First-principles data

| compound | symmetry | functional | formation energy [eV per atom] | expt. |
|---|---|---|---|---|
| zinc carbodiimide (ZnCN2) | I-4m2, #119 | r²SCAN+rVV10 | -0.16 | - |
| HfO2 | P-3m1 | r²SCAN+rVV10 | -3.54 | HfO2 (monoclinic, P21/c): formation enthalpy -1144.7 kJ/mol, or -3.9547 eV/atom (298 K) |
| Pt2HfMg | Fm-3m, #225 | DFT (r2SCAN) | -1.06 | - |
| epsilon-gallium monoselenide | - | DFT (PBE) | -0.59 | formation enthalpy -159 kJ/mol (298 K) |
| Au3Cs5TeO3 | P-3m1, #164 | DFT (r2SCAN) | -0.96 | - |
| Hg5Sm3 | Cmcm, #63 | DFT (PBEsol) | -0.56 | - |
| Co2Li5F12 | P312, #149 | r²SCAN+U | -2.59 | - |
| Be2NiTa2 | P4/mbm, #127 | DFT-LDA | -0.25 | - |